DFT results

- Ru2Pt (space group R32): DFT (PBEsol) volume 13.9 Å³ per atom
- SrAg5 (space group F-43m), at 1.5 GPa: DFT (PBEsol) volume 19.7 Å³ per atom; vs experimental value: SrAg5 (P6/mmm) at ambient pressure: volume = 21.29 Å³/atom (diffraction)